Computed values

We ran DFT-PBEsol on Mo2 Nb18 O51 [C2/m] and found that its crystal density is 4.39 g/cm^3, its energy relative to the most stable decomposition products is 55 meV/atom and its Fermi-level density of states is 0.10 per eV per atom. When ferric molybdate (Fe<sub>2</sub>Mo<sub>3</sub>O<sub>12</sub>) [P-1] is calculated with r²SCAN+U+rVV10, the shear modulus is 26 GPa and the Young's modulus is 64 GPa. When Ni7 O8 [Fm-3m] is calculated with r²SCAN+U, the crystal density is 6.27 g/cm^3. When 2H-SiC [P63mc] is calculated with fully quasi-harmonic phonons in HSE06 (with r²SCAN's k-mesh correction), the mean linear thermal expansivity at T = 300 K from fully quasi-harmonic HSE06 phonons is 2.2 ppm/°C. Measurements on SiC (phase not stated) find a linear thermal expansion coefficient of 4.3 10⁻⁶/K (fibre). When La7Ti8Sb8O45(BO3) [P3] is calculated with DFT-r2SCAN, the cell volume per atom is 13.6 A^3/atom. When Al1 Ir2 Zr1 [P4/mmm] is calculated with DFT-r2SCAN, the net magnetic moment μ is 0.00 μB/atom. When Sc2ZrMoN4 [P-1] is calculated with DFT-r2SCAN, the cell volume per atom is 11.2 A^3/atom. We ran r²SCAN+rVV10 on Al7 N6 O2 Rb1 [Pnma] and found that its bulk elastic modulus is 137 GPa. We ran DFT-r2SCAN on Cu2 Mg1 O4 Ti1 [C2/m] and found that its E<sub>f</sub> is -2.19 eV atom⁻¹. When Al1 Ga1 O3 [Pna2<sub>1</sub>] is calculated with DFT-HSE06, the theoretical bandgap energy is 5.29 eV. In the lab, Al1 Ga1 O3 (alloy, R-3c) shows a band gap of 6.45 eV (film, XPS energy-loss onset). We ran the study of a defect (r²SCAN, against HSE06's band edges, with one trapped carrier's self-interaction removed) on zinc incorporated on the antimony sublattice (Zn<sub>Sb</sub>) in O4 Sb1 Ta1 [Pna2<sub>1</sub>] and found that its defect formation enthalpy at mid-gap E<sub>F</sub> under the growth conditions most favourable to the defect is 0.98 eV. When Ba5 Mg2 O16 Si4 Sr1 [P3m1] is calculated with DFT-r2SCAN, the high-frequency dielectric constant ε<sub>∞</sub> (r2SCAN) is 3.25.